Calculated properties

Within hybrid DFT (HSE06), VSi2 (#70) is found to have a mean atomic volume of 12.4 Å^3/atom. As measured, VSi2 (P6422) has a volume of 12.82 Å³/atom (diffraction).

Within DFT (PBEsol), PbZn3Se2Te2 (Amm2) is found to have a mean atomic volume of 27.4 Å^3/atom.

Within DFT (PBEsol), NbPt2Zn3 (#123) is found to have a mean atomic volume of 14.5 Å^3/atom.

Within hybrid DFT (HSE06), ordered In0.5Ga2.5BSb4 (#160) is found to have a mean atomic volume of 26.8 Å^3/atom.

Rb3PTe4 (#217) was studied in DFT (r2SCAN), where its mean atomic volume equals 42.4 Å^3/atom.

WNb3C4 (P-6m2) was studied in r2SCAN+D3(BJ)-ATM, where its mean atomic volume equals 11.2 Å^3/atom.

Within DFT (PBEsol), BeGePAs (#9) is found to have a mean atomic volume of 18.4 Å^3/atom.

InS (#166) (-3% (0001) biaxial strain) was studied in PET-OMAD-S+D3(BJ) (machine-learned potential), where its mean atomic volume equals 23.6 Å^3/atom. Experimentally, unstrained InS (Pnnm) has a volume of 23.29 Å³/atom (diffraction).